We ran HSE on the (110) facet of tetragonal IrNi3CuAl5 (#99) (4.1 Å film) and found that its calculated bandgap is 0.00 eV.

When orthorhombic Sc3RhGaAl2Sn2 (#38) is calculated with GGA-PBEsol, the bulk modulus B_0 is 94 GPa.

We ran r²SCAN on the (10-10) facet of trigonal Ba2Ag (#164) (8.2 Å film) and found that its average DOS within approximately ±0.2 eV of the Fermi level is 1.097 states/eV per atom.

We ran r2SCAN+rVV10 on monoclinic Zr2Pt2Te2SSe5 (#6) and found that its mass per unit volume is 7.075 g/cm^3, its ⟨d_NN⟩ is 2.603 Å, its lattice parameter a is 6.539 Å, its cell parameter along the b axis is 3.782 Å, its lattice constant c is 11.91 Å and its lattice angle β of the conventional cell is 91.27 °.

We ran DFT-LDA on a Cu substitutional on Co (Cu_{Co}) (site 1 of 2) in cubic MgCo (#227) (1 in 12) and found that its average DOS within approximately ±0.4 eV of the Fermi level is 1.073 states/eV per atom, its spin polarisation near the Fermi level is -17.54 %, its net spin magnetic moment per cell is 4.634 μ_B and its largest single-site spin moment (m_max) is 0.698 μ_B.

When the (101) surface of CrIr (P4/mmm) (4.3 Å film) is calculated with GGA-PBEsol, the surface formation energy is 2.60 J/m2.

When a neutral Ni-on-Y antisite in YNiGa (Pnma) (24-atom cell) is calculated with r²SCAN, the average DOS within approximately ±0.4 eV of the Fermi level is 0.636 states/eV per atom.

We ran r²SCAN on a neutral V interstitial in KVS2O8 (C2/m) (36-atom cell, from the pure elements) and found that its formation energy is 0.47 eV.

When a Sb substitutional on P (Sb_{P}) in orthorhombic Ga3NP2 (#44) (1 in 10) is calculated with DD-RSH-CAM, the calculated maximum bandgap in the neighbourhood of the Fermi energy is 0.794 eV and the calculated occupied-unoccupied gap is 0.794 eV.

We ran r²SCAN on the (110) facet of tetragonal BaLa3 (#123) (5.2 Å film) and found that its workfunction is 2.44 eV.

We ran r2SCAN+D4 on the (100) facet of tetragonal BaSr3Sb2O (#107) (12.4 Å film) (remark: doubtful: it includes the strain energy of another functional's geometry) and found that its surface formation energy is 0.86 J/m2.

Experiment gives Hf3N4 (I-43d) a volume of 10.75 Å³/atom (diffraction). When Hf3N4 (R-3m) is calculated with HSE, the volume per atom is 12.0 Å^3/atom.